- BAlN2 (P-4m2): DFT (PBEsol) (remark: doubtful) direction-averaged hole mass m<sub>h</sub> (harmonic mean) 0.714 mₑ
- HfSiC<sub>2</sub> (P3m1): DFT (LDA) direction-averaged hole mass m<sub>h</sub> (harmonic mean) 0.790 mₑ
- ordered Mg<sub>0.5</sub>Zn<sub>0.5</sub>O (P4/mmm), biaxially strained by +2.4% in the (001) plane: MS2 direction-averaged hole mass m<sub>h</sub> (harmonic mean) 0.740 mₑ, E<sub>strain</sub> 8.727 meV/atom, mean in-plane stress σ<sub>∥</sub> (positive = tensile) 5.726 GPa
- cubic GaP: rSCAN direction-averaged hole mass m<sub>h</sub> (harmonic mean) 0.224 mₑ [expt.: hole mass = 0.5 m_e (zincblende, 300 K)]
- ZrCO<sub>4</sub> (I4<sub>1</sub>/amd): vdW-DF direction-averaged hole mass m<sub>h</sub> (harmonic mean) 2.333 mₑ
- fluorite CaF<sub>2</sub>: DFT (PBEsol) direction-averaged hole mass m<sub>h</sub> (harmonic mean) 1.908 mₑ
- ordered Cs<sub>0.25</sub>K<sub>0.75</sub>I (Pm-3m): DFT (PBE) direction-averaged hole mass m<sub>h</sub> (harmonic mean) 1.127 mₑ, VRH shear modulus G 5.03 GPa, aggregate Young's modulus Y (VRH) 12.90 GPa, highest phonon frequency at q = 0 for the cell used in the calculation 88.84 1/cm, energy of mixing ΔE<sub>mix</sub> (reference states: KI and CsI, both in space group Fm-3m) 23.50 meV/atom, VRH Poisson's ratio 0.282
- NaScSe<sub>2</sub> (R-3m): DFT (PBE) direction-averaged hole mass m<sub>h</sub> (harmonic mean) 0.378 mₑ
- sphalerite (ZnS): rev-vdW-DF2 direction-averaged hole mass m<sub>h</sub> (harmonic mean) 0.355 mₑ [expt.: hole mass = 0.59 m_e (zincblende, 300 K)]
- B4 MgO: DFT (r2SCAN) direction-averaged hole mass m<sub>h</sub> (harmonic mean) 1.079 mₑ
- c-BN, under an applied pressure of 2 GPa: DFT (PBEsol) direction-averaged hole mass m<sub>h</sub> (harmonic mean) 0.517 mₑ, VRH shear modulus G 391.8 GPa, aggregate Young's modulus Y (VRH) 882.2 GPa, elastic stiffness constant C<sub>11</sub> 801.5 GPa, elastic stiffness constant C<sub>12</sub> 188.6 GPa [expt.: BN (F-43m) at ambient pressure: C11 = 820 GPa, C12 = 190 GPa; BN (cubic (c-BN), F-43m) at ambient pressure: shear modulus = 405 GPa; BN (cubic, F-43m) at ambient pressure: Young's modulus = 900 GPa]
- rock-salt NaBr (Fm-3m): PBE+D4 direction-averaged hole mass m<sub>h</sub> (harmonic mean) 0.998 mₑ
- zinc-blende BP (F-43m), +2.4% uniaxial strain along [001], other dimensions held: DFT (PBEsol) direction-averaged hole mass m<sub>h</sub> (harmonic mean) 0.274 mₑ, E<sub>strain</sub> 7.007 meV/atom, axial stress under uniaxial loading (tensile positive) 8.096 GPa
- zinc blende ZnTe, under an applied pressure of 0.5 GPa: WC direction-averaged hole mass m<sub>h</sub> (harmonic mean) 0.181 mₑ [expt.: ZnTe (zinc blende, F-43m) at ambient pressure: hole mass = 0.6 m_e (single value)]
- ScCuS<sub>2</sub> (P3m1): GLLB-SC direction-averaged hole mass m<sub>h</sub> (harmonic mean) 0.556 mₑ
- ordered Ga<sub>0.5</sub>Al<sub>0.5</sub>P (R3m), constrained to the GaAlAs<sub>2</sub> lattice: DFT (r2SCAN) direction-averaged hole mass m<sub>h</sub> (harmonic mean) 0.244 mₑ